Calculated properties

When Ta4OsFe2Ir (space group R-3m) (-3.6% axial strain in the [0001] direction) is calculated with PBEsol, the density of states within about 0.2 eV of the Fermi level is 0.816 states/eV per atom, the spin polarisation near the Fermi level is 27.74 %, the largest spin moment on one atom is 1.676 μB, the energy relative to the unstrained cell is 16.34 meV/atom and the uniaxial stress, positive in tension is -10.11 GPa.
When Pd2Cd (space group P6_3/mmc) is calculated with PET-MAD-S 1.6 (machine-learned potential), the lowest optical phonon at the zone centre (negative if imaginary) is -60.49 cm⁻¹.
We ran PBE on ZnFeNiO4 (space group Imma) and found that its net moment is 0.0 μB/atom.
When Sc2GaAlO6 (space group P-6m2) (biaxially strained by -3.6% in the (0001) plane, cell otherwise fixed) is calculated with r²SCAN, the calculated smallest direct gap is 4.417 eV.
When WMoS4 (space group P-6m2) (+1% uniaxial strain along [11-20]) is calculated with HSE06@PBE, the calculated band gap is 1.4 eV. Experiment gives unstrained WMoS4 (alloy, P63/mmc) a band gap of 1.4 eV (photoluminescence at ambient conditions).
When W3Ge2Si4 (space group Cm) (+0.75% isotropic strain within the (100) plane) is calculated with r²SCAN, the energy relative to the unstrained cell is 2.518 meV/atom and the mean in-plane stress, positive in tension is 3.957 GPa.
We ran PET-OMAD-S (machine-learned potential) on CsKMgTe2 (space group P-4m2) and found that its shear modulus (Hill average) is 7.39 GPa, its Young's modulus (Hill average) is 19.80 GPa, its elastic constant C11 is 30.12 GPa, its elastic constant C12 is 14.76 GPa, its elastic constant C13 is 15.05 GPa and its elastic constant C33 is 37.54 GPa.
When BaHfS3 (space group P6_3/mmc) is calculated with PBE, the density is 5.334 g/cm³, the mean distance to the nearest neighbour is 2.728 Å, the lattice constant a is 6.912 Å, the lattice constant c is 6.200 Å and the mean distance from the Hf site to its 6 nearest neighbours is 2.546 Å.